Calculated properties

crystal	space group	functional	volume per atom [Å3/atom]	observed
V3W2Mo3	Immm	r2SCAN meta-GGA	14.8	-
Cs<sub>3</sub>NaAg<sub>2</sub>P<sub>2</sub>	#6	r²SCAN+rVV10	32.1	-
Sc<sub>2</sub>Mo	#129	r2SCAN meta-GGA	21.4	-
Y8SiTe3S3	R-3m	r²SCAN+rVV10	26.1	-
Y<sub>2</sub>Fe<sub>2</sub>Rh<sub>2</sub>IrB<sub>4</sub>	#69	r2SCAN meta-GGA	12.6	-
BaNiAs2	Cmcm	r2SCAN meta-GGA	21.6	-
CoNiSi	#62	r2SCAN meta-GGA	10.6	-
HfZrTa<sub>4</sub>	#216	r2SCAN meta-GGA	20.1	-
Sr2Rh3Ge2	Pmma	r2SCAN meta-GGA	21.7	-
NbVGeC	#164	r2SCAN meta-GGA	13.1	-
Cs2UOBr5	I4mm	r²SCAN+U	37.6	-
K<sub>6</sub>GaP<sub>5</sub>	#59	r²SCAN+rVV10	28.6	-
WMo<sub>3</sub>	#223	r2SCAN meta-GGA	15.9	-
Tl<sub>2</sub>Ba<sub>3</sub>I<sub>8</sub>	#12	r²SCAN+rVV10	50.7	-
Ag2RuF6	P42/mnm	r2SCAN meta-GGA	15.6	-
La<sub>8</sub>Zn<sub>2</sub>Al	#12	r2SCAN meta-GGA	31.1	-
SrCaB<sub>12</sub>	#225	r2SCAN meta-GGA	10.3	-
Ca2IrPt3Ge4	P-4m2	r2SCAN meta-GGA	18.4	-
Mg14MnCrO16	Pmmm	r²SCAN+U	9.5	-
Sc<sub>3</sub>Fe<sub>2</sub>Si<sub>3</sub>	#63	r2SCAN meta-GGA	16.0	-
Lu4Hf3O12	P-1	r2SCAN meta-GGA	12.6	-
NdAuIn	#189	r2SCAN meta-GGA	24.3	volume = 23.64 Å³/atom (diffraction)
Au<sub>6</sub>ZnBi	#123	r2SCAN meta-GGA	18.6	-
NaSrScCl<sub>6</sub>	#163	r²SCAN+rVV10	26.8	-
NiRh<sub>5</sub>S<sub>8</sub>	#216	r2SCAN meta-GGA	16.5	-
GdYPt2Ga4	Amm2	r2SCAN meta-GGA	18.5	-
Rb<sub>2</sub>MnI<sub>4</sub>	#11	r²SCAN+U+rVV10	43.6	-
Cu<sub>2</sub>AuF<sub>6</sub>	#15	r2SCAN meta-GGA	14.1	-
TiCrIrAl	#216	r2SCAN meta-GGA	14.1	-
CaTiF6	R-3	r2SCAN meta-GGA	16.2	CaTiF6 (R-3m): volume = 16.99 Å³/atom (diffraction)
ThPtAl<sub>4</sub>Ge<sub>2</sub>	#166	r2SCAN meta-GGA	20.1	-
YZr<sub>5</sub>N<sub>4</sub>	#12	r2SCAN meta-GGA	15.1	-